Calculated properties

rocksalt lithium iodide | SCAN (remark: without LO-TO splitting) | top zone-centre optical mode 124 cm⁻¹ [measured: LiI (Fm-3m): highest zone-centre phonon 144 cm⁻¹ (film, far-infrared transmission)]